When hexagonal La-Pd compound LaPd in P63/mmc, hexagonal is calculated with LDA, the V/N is 25.0 Å³ per atom.
We ran HSE06+D3 on BiAsSe3 in R3m and found that its computed band-gap energy is 0.87 eV.
We ran MS0 on tetragonal BaPb3S4 (barium lead sulfide) in P4/mmm, tetragonal and found that its V/N is 28.3 Å³ per atom.
We ran r2SCAN on tetragonal V-Rh compound V7Rh in I4/mmm, tetragonal and found that its computed band-gap energy is 0.00 eV.
We ran PET-OMat-S (machine-learned potential) on triclinic InAsS3Se in P1, triclinic and found that its softest optical mode frequency at q = 0 (negative if unstable) is 50.03 cm⁻¹.
We ran SG4 on orthorhombic In-Sn-Bi compound InSnBi in Fddd, orthorhombic (remark: doubtful: it includes the strain energy of another functional's geometry) and found that its E_f is 0.01 eV atom⁻¹.
When Ge3SiC in Ima2 is calculated with LDA, the computed band-gap energy is 0.00 eV.
We ran PBEsol on hexagonal V2MoTiN4 (vanadium molybdenum titanium nitride) in P-6m2, hexagonal (remark: without LO-TO splitting) and found that its highest Γ-point phonon frequency is 629 cm⁻¹.
When CsPbInCl6 in P312 (+1.5% biaxial strain in the (0001) plane) is calculated with PBEsol, the E_strain is 1.286 meV per atom and the average in-plane stress (tensile positive) is 0.400 GPa.
When rutile vanadium dioxide in P42/mnm, tetragonal (spin-parallel state) is calculated with WC (remark: doubtful: differences from other cells or methods may come from unequal k-meshes, smearings or other settings), the largest atomic spin magnetic moment is 0.801 Bohr magnetons.
We ran HSE06 on tetragonal Ba4Bi2S (barium bismuth sulfide) in I4/mmm, tetragonal (at 4.5 GPa) and found that its electron effective mass m* is 0.25 m_e.
We ran WC on cubic Ba2CrNbO6 (barium chromium niobium oxide) in Fm-3m, cubic (remark: not the ground state) and found that its softest optical mode frequency at q = 0 (negative if unstable) is 130.6 cm⁻¹.
We ran LDA on trigonal Mo3TiSe2Te6 in P3m1, trigonal (remark: doubtful: it includes the strain energy of another functional's geometry) and found that its E_f is -0.46 eV atom⁻¹.
When tetragonal CaRuAs (calcium ruthenium arsenide) in P4/nmm, tetragonal is calculated with optB88-vdW+U, the computed band-gap energy is 0.00 eV.
When rhombohedral Ti-Nb-Au compound Ti3Nb3Au2 in R32, rhombohedral is calculated with MS0, the electronic density of states near the Fermi level (within about 0.2 eV) is 0.622 states/eV per atom.
When BaSbO3 in C2/m (+0.75% uniaxial strain along [001]) is calculated with mTASK, the computed band-gap energy is 1.25 eV. As measured, unstrained BaSbO3 (breathing-distorted cubic perovskite, Fm-3m) has a smallest direct gap of 2.54 eV (powder, 300 K, diffuse reflectance spectroscopy).
When B2 RuGa in Pm-3m (-1.5% biaxial strain in the (001) plane) is calculated with HSE06, the V/N is 13.2 Å³ per atom. In experiments on unstrained RuGa (Pm-3m), the volume is 13.64 Å³/atom (diffraction).
We ran rMS-RPBEl on Ta3TiC2Ge2 in P3m1 and found that its V/N is 13.9 Å³ per atom.
We ran rMS-RPBEl on rhombohedral Y-Pd-Al compound Y3Pd2Al7 in R-3m, rhombohedral (ε_[0001] = +1%, uniaxial) and found that its electronic density of states near the Fermi level (within about 0.4 eV) is 0.467 states/eV per atom, its E_strain is 0.825 meV per atom and its tension-positive uniaxial stress is 1.562 GPa.
When triclinic C2H7N3S2 in P-1, triclinic is calculated with r²SCAN+rVV10, the computed band-gap energy is 1.64 eV.
When Nb3ZrBi2P2 in P3m1 is calculated with PBEsol, the E_f is -0.61 eV atom⁻¹.
We ran PET-MAD-S 1.6 (machine-learned potential) on monoclinic AlGa5N3P3 in Cm, monoclinic and found that its V/N is 15.2 Å³ per atom.
We ran PET-OMAD-S (machine-learned potential) on monoclinic Cs4CuAuAs2 (cesium copper gold arsenide) in C2/m, monoclinic and found that its E_f is -0.40 eV atom⁻¹.
We ran PET-OMAD-S (machine-learned potential) on MgCd2Hg2Te5 in C2/m and found that its V/N is 26.9 Å³ per atom.
We ran rev-vdW-DF2 on PdSiSe3 in C2/m (-1% uniaxial strain along [100]) and found that its V/N is 23.8 Å³ per atom.
We ran evGW0@r²SCAN on Bi3GaS3Te3 in Pm (+1.2% biaxial strain in the (001) plane) and found that its E_onset (α = 10 μm⁻¹) is 2.174 eV, its reflectivity R(λ = 589 nm) is 41.89 %, its RI at 589 nm is 4.636, its optical extinction coefficient at a wavelength of 589 nm is 0.384, its RI at 193 nm is 0.928 and its optical extinction coefficient at a wavelength of 193 nm is 1.845.
When tetragonal W-Ru-Ni-Al compound WRu2Ni3Al4 in P4mm, tetragonal (ε_[110] = +2%, uniaxial) is calculated with r2SCAN, the electronic density of states near the Fermi level (within about 0.2 eV) is 0.600 states/eV per atom and the tension-positive uniaxial stress is 4.898 GPa.
When trigonal WVS3Se in P3m1, trigonal is calculated with PBEsol, the net magnetization is 0.13 Bohr magnetons per atom.
When trigonal Ga3B2SbN3As3 in P31m, trigonal (at 3 GPa) is calculated with r2SCAN, the a is 6.015 angstrom, the c-axis lattice parameter is 5.557 angstrom, the ρ is 5.907 g/cc, the nearest-neighbor distance averaged over all atoms is 1.900 angstrom, the shortest center-to-vertex distance in the N coordination polyhedron is 1.518 angstrom and the longest N bond length in the first coordination shell is 2.297 angstrom.
When triclinic C24H18NPS in P-1, triclinic is calculated with MACE-MPA-0+D3(BJ) (machine-learned potential), the V/N is 10.7 Å³ per atom. In the lab, it shows a volume of 10.67 Å³/atom (293 K, diffraction).
When SmYCo in Immm is calculated with PBEsol (remark: doubtful), the longest Y bond length in the first coordination shell is 2.754 angstrom.
When Nb3Ru4Al in R-3m is calculated with PBEsol, the G_VRH is 54.62 GPa, the Young's modulus E in the Hill approximation is 152.8 GPa, the elastic stiffness coefficient c11 is 368.0 GPa, the elastic stiffness coefficient c12 is 204.6 GPa, the elastic stiffness coefficient c13 is 186.9 GPa and the elastic stiffness coefficient c33 is 372.3 GPa.